Simulation summary

When Fr2Ti2O5 (C2/m) is calculated with r2SCAN+U, the highest phonon frequency is 901 cm-1, the highest longitudinal phonon frequency at gamma is 901 cm-1, the mean phonon frequency is 310 cm-1, the Debye temperature of the mean phonon frequency is 594 K, the widest phonon gap is 34 cm-1 and the zero point energy is 57.6 meV/atom.
We ran r2SCAN meta-GGA on AuGeAs (No. 5) and found that its highest phonon frequency is 271 cm-1, its mean phonon frequency is 162 cm-1, its Debye temperature of the mean phonon frequency is 311 K, its widest phonon gap is 17 cm-1, its zero point energy is 30.2 meV/atom and its isochoric specific heat at 298 K is 0.204 J/(g K).
We ran r2SCAN meta-GGA on Ca3HfZr2N6 (calcium hafnium zirconium nitride) (No. 12) and found that its highest phonon frequency is 638 cm-1, its mean phonon frequency is 334 cm-1, its Debye temperature of the mean phonon frequency is 641 K, its widest phonon gap is 0 cm-1, its zero point energy is 62.2 meV/atom and its isochoric specific heat at 298 K is 0.420 J/(g K).
We ran r2SCAN meta-GGA on CrAg3O4F (No. 215) and found that its highest phonon frequency is 922 cm-1, its highest longitudinal phonon frequency at gamma is 919 cm-1, its mean phonon frequency is 270 cm-1, its Debye temperature of the mean phonon frequency is 517 K, its widest phonon gap is 459 cm-1 and its zero point energy is 50.2 meV/atom.
We ran r2SCAN meta-GGA on CdCa2TeO6 (No. 14) and found that its highest phonon frequency is 728 cm-1, its highest longitudinal phonon frequency at gamma is 728 cm-1, its mean phonon frequency is 335 cm-1, its Debye temperature of the mean phonon frequency is 642 K, its widest phonon gap is 37 cm-1 and its zero point energy is 62.3 meV/atom.
When potassium nitrite (No. 14) is calculated with r2SCAN meta-GGA, the highest phonon frequency is 1360 cm-1, the mean phonon frequency is 379 cm-1, the Debye temperature of the mean phonon frequency is 726 K, the widest phonon gap is 595 cm-1, the zero point energy is 70.4 meV/atom and the isochoric specific heat at 298 K is 0.895 J/(g K).
Measurements on MgF2 (P42/mnm) find a Debye temperature of 535 K (tetragonal, single crystal). When tetragonal magnesium fluoride is calculated with r2SCAN meta-GGA, the highest phonon frequency is 624 cm-1, the highest longitudinal phonon frequency at gamma is 624 cm-1, the mean phonon frequency is 326 cm-1, the Debye temperature of the mean phonon frequency is 626 K, the widest phonon gap is 0 cm-1 and the zero point energy is 60.7 meV/atom.
We ran r2SCAN+rVV10 on PaCl4F (No. 87) and found that its highest phonon frequency is 483 cm-1 and its highest longitudinal phonon frequency at gamma is 461 cm-1.
Measurements on FeGa3 (P42/mnm) find a Debye temperature of 382 K (single crystal, calorimetric, T^3 term of heat capacity below 3 K). When iron trigallide (No. 136) is calculated with r2SCAN meta-GGA, the highest phonon frequency is 380 cm-1, the highest longitudinal phonon frequency at gamma is 380 cm-1, the mean phonon frequency is 187 cm-1, the Debye temperature of the mean phonon frequency is 359 K, the widest phonon gap is 0 cm-1 and the zero point energy is 34.8 meV/atom.
We ran r2SCAN meta-GGA on Ag2Zn3F8 (silver zinc fluoride) (No. 12) and found that its highest phonon frequency is 456 cm-1, its highest longitudinal phonon frequency at gamma is 455 cm-1, its mean phonon frequency is 220 cm-1, its Debye temperature of the mean phonon frequency is 421 K, its widest phonon gap is 0 cm-1 and its zero point energy is 40.8 meV/atom.
We ran r2SCAN meta-GGA on lithium orthoniobate (No. 31) and found that its highest phonon frequency is 867 cm-1, its highest longitudinal phonon frequency at gamma is 867 cm-1, its mean phonon frequency is 406 cm-1, its Debye temperature of the mean phonon frequency is 778 K, its widest phonon gap is 125 cm-1 and its zero point energy is 75.5 meV/atom.
We ran r2SCAN meta-GGA on silver plumbite (No. 15) and found that its highest phonon frequency is 539 cm-1, its highest longitudinal phonon frequency at gamma is 534 cm-1, its mean phonon frequency is 212 cm-1, its Debye temperature of the mean phonon frequency is 408 K, its widest phonon gap is 76 cm-1 and its zero point energy is 39.5 meV/atom.
When Ba5P8 (barium phosphide) (No. 12) is calculated with r2SCAN+rVV10 (remark: has imaginary modes), the highest phonon frequency is 452 cm-1 and the highest longitudinal phonon frequency at gamma is 452 cm-1.
We ran r2SCAN meta-GGA on KYBeF6 (P21/m) and found that its highest phonon frequency is 929 cm-1, its highest longitudinal phonon frequency at gamma is 929 cm-1, its mean phonon frequency is 312 cm-1, its Debye temperature of the mean phonon frequency is 598 K, its widest phonon gap is 153 cm-1 and its zero point energy is 58.0 meV/atom.
We ran r2SCAN meta-GGA on Ba4OF6 (No. 137) and found that its highest phonon frequency is 401 cm-1, its highest longitudinal phonon frequency at gamma is 401 cm-1, its mean phonon frequency is 180 cm-1, its Debye temperature of the mean phonon frequency is 345 K, its widest phonon gap is 44 cm-1 and its zero point energy is 33.4 meV/atom.
We ran r2SCAN+rVV10 on MgAg2SiSe4 (No. 121) and found that its highest phonon frequency is 437 cm-1, its highest longitudinal phonon frequency at gamma is 437 cm-1, its mean phonon frequency is 166 cm-1, its Debye temperature of the mean phonon frequency is 318 K, its widest phonon gap is 102 cm-1 and its zero point energy is 30.9 meV/atom.
We ran r2SCAN meta-GGA on TiAl2 (Cmmm) and found that its highest phonon frequency is 388 cm-1, its mean phonon frequency is 264 cm-1, its Debye temperature of the mean phonon frequency is 506 K, its widest phonon gap is 0 cm-1, its zero point energy is 49.1 meV/atom and its isochoric specific heat at 298 K is 0.639 J/(g K).
We ran r2SCAN+rVV10 on MgHg2Te3 (magnesium mercury telluride) (No. 9) and found that its highest phonon frequency is 262 cm-1, its highest longitudinal phonon frequency at gamma is 262 cm-1, its mean phonon frequency is 109 cm-1, its Debye temperature of the mean phonon frequency is 209 K, its widest phonon gap is 102 cm-1 and its zero point energy is 20.3 meV/atom.
When La2MgPdO6 (lanthanum magnesium palladium oxide) (No. 14) is calculated with r2SCAN meta-GGA, the highest phonon frequency is 676 cm-1, the highest longitudinal phonon frequency at gamma is 671 cm-1, the mean phonon frequency is 329 cm-1, the Debye temperature of the mean phonon frequency is 631 K, the widest phonon gap is 47 cm-1 and the zero point energy is 61.2 meV/atom.
When chondrodite Mg5Si2O8F2 is calculated with r2SCAN meta-GGA, the highest phonon frequency is 1065 cm-1, the highest longitudinal phonon frequency at gamma is 1065 cm-1, the mean phonon frequency is 444 cm-1, the Debye temperature of the mean phonon frequency is 851 K, the widest phonon gap is 185 cm-1 and the zero point energy is 82.5 meV/atom.
When Ni19Ge12 (C2) is calculated with r2SCAN meta-GGA, the highest phonon frequency is 326 cm-1, the mean phonon frequency is 180 cm-1, the Debye temperature of the mean phonon frequency is 345 K, the widest phonon gap is 0 cm-1, the zero point energy is 33.5 meV/atom and the isochoric specific heat at 298 K is 0.362 J/(g K).
We ran r2SCAN+rVV10 on Rb3Ru2Cl9 (P63/mmc) and found that its highest phonon frequency is 351 cm-1, its mean phonon frequency is 166 cm-1, its Debye temperature of the mean phonon frequency is 318 K, its widest phonon gap is 32 cm-1, its zero point energy is 30.8 meV/atom and its isochoric specific heat at 298 K is 0.419 J/(g K).
When Bi2MgF12 (bismuth magnesium fluoride) (No. 2) is calculated with r2SCAN+rVV10, the highest phonon frequency is 624 cm-1, the highest longitudinal phonon frequency at gamma is 624 cm-1, the mean phonon frequency is 282 cm-1, the Debye temperature of the mean phonon frequency is 541 K, the widest phonon gap is 64 cm-1 and the zero point energy is 52.4 meV/atom.
When SnSe3 (P21/m) is calculated with r2SCAN+rVV10 (remark: may be too low, without LO-TO splitting), the highest phonon frequency is 343 cm-1.
We ran r2SCAN meta-GGA on TlTi2P3O12 (No. 167) and found that its highest phonon frequency is 1218 cm-1, its mean phonon frequency is 477 cm-1, its Debye temperature of the mean phonon frequency is 915 K, its widest phonon gap is 309 cm-1, its zero point energy is 88.7 meV/atom and its isochoric specific heat at 298 K is 0.508 J/(g K).
We ran r2SCAN meta-GGA on YMoN3 (yttrium molybdenum nitride) (No. 15) and found that its highest phonon frequency is 1013 cm-1, its highest longitudinal phonon frequency at gamma is 1012 cm-1, its mean phonon frequency is 393 cm-1, its Debye temperature of the mean phonon frequency is 754 K, its widest phonon gap is 163 cm-1 and its zero point energy is 73.1 meV/atom.
When BaV2F12 (C2) is calculated with r2SCAN+rVV10, the highest phonon frequency is 807 cm-1, the highest longitudinal phonon frequency at gamma is 807 cm-1, the mean phonon frequency is 312 cm-1, the Debye temperature of the mean phonon frequency is 598 K, the widest phonon gap is 106 cm-1 and the zero point energy is 58.0 meV/atom.
When MgCrSe2 (P4/mmm) is calculated with r2SCAN meta-GGA, the highest phonon frequency is 299 cm-1, the mean phonon frequency is 157 cm-1, the Debye temperature of the mean phonon frequency is 301 K, the widest phonon gap is 0 cm-1, the zero point energy is 29.2 meV/atom and the isochoric specific heat at 298 K is 0.404 J/(g K).
When FeCl3 (R-3) is measured, the Debye temperature is 360 K (calorimetric, specific heat). When molysite (ferric chloride) (No. 148) is calculated with r2SCAN+U+rVV10, the highest phonon frequency is 346 cm-1, the highest longitudinal phonon frequency at gamma is 339 cm-1, the mean phonon frequency is 187 cm-1, the Debye temperature of the mean phonon frequency is 359 K, the widest phonon gap is 0 cm-1 and the zero point energy is 34.8 meV/atom.
We ran r2SCAN meta-GGA on cuspidine (Ca4Si2O7F2) and found that its highest phonon frequency is 1075 cm-1, its highest longitudinal phonon frequency at gamma is 1075 cm-1, its mean phonon frequency is 392 cm-1, its Debye temperature of the mean phonon frequency is 753 K, its widest phonon gap is 189 cm-1 and its zero point energy is 73.0 meV/atom.
When mercury(II) bromide iodide (No. 36) is calculated with r2SCAN+rVV10, the highest phonon frequency is 225 cm-1, the highest longitudinal phonon frequency at gamma is 225 cm-1, the mean phonon frequency is 78 cm-1, the Debye temperature of the mean phonon frequency is 151 K, the widest phonon gap is 58 cm-1 and the zero point energy is 14.6 meV/atom.
When alpha-SrSiO3 (C2/c) is calculated with r2SCAN meta-GGA, the highest phonon frequency is 1148 cm-1, the mean phonon frequency is 434 cm-1, the Debye temperature of the mean phonon frequency is 832 K, the widest phonon gap is 174 cm-1, the zero point energy is 80.6 meV/atom and the isochoric specific heat at 298 K is 0.532 J/(g K).